Calculated properties

antifluorite lithium oxide(111) surface, 8.0 Å film by DFT (r2SCAN) (remark: doubtful: it includes the strain energy of another functional's geometry) → surface energy per unit area 0.66 J/m2
Bi1 Se4 Y3 [Pm$\bar{3}$m] by DFT (PBEsol) → heat of formation -1.36 eV per atom
As4 Ga3 In3 P2 [P2], Si substitutional on P, 1 in 4 by PBE+D3 (remark: doubtful: it includes the strain energy of another functional's geometry) → energy of substitution 1.48 eV
ordered Ge$_{0.5}$Si$_{0.5}$O$_{2}$(010) surface [P2$_{1}$/c], 4.3 Å film by DFT (PBEsol) → E$_{vac}$ − E$_{CBM}$ 5.53 eV
β-germanium nitride [P6$_{3}$/m] by DFT-LDA → computed minimum vertical band gap 2.263 eV
aluminum niobate (AlNbO$_{4}$) [Cmmm], (100) surface plane, 9.5 Å film by DFT-LDA (remark: doubtful) → ⟨d$_{NN}$⟩ 1.856 Å
ordered In$_{0.2}$Ga$_{0.4}$Al$_{0.4}$P [Imm2] by SevenNet-0+D3(BJ) (machine-learned potential) → heat of formation -0.43 eV per atom
ordered MgGe$_{0.5}$Si$_{0.5}$O$_{3}$ [Cc] by DFT-LDA (remark: doubtful: it includes the strain energy of another functional's geometry) → heat of formation -2.77 eV per atom
rock-salt InP [Fm-3m], (110) surface, 5.8 Å film by revPBE → electron work function 4.47 eV [measured: InP (F-43m): work function 4.65 eV ((110) face)]
Ge1 Sb2 Sn1 Te5(010) surface [Cm], 6.2 Å film by DFT (r2SCAN) → surface energy per unit area 0.11 J/m2
Be2SiGeAs4 [I-4], neutral As vacancy, 32-atom cell by DFT (PBE) → mean outward relaxation of the nearest neighbours around the defect 0.061 Å, greatest distance moved by any host atom 0.432 Å
Ga1 Pt6 Sn1 [P4/mmm], As substitutional on Sn, 1 in 4 by DFT (PBE) → electronic density of states near the Fermi level (within about 0.4 eV) 0.442 states/eV per atom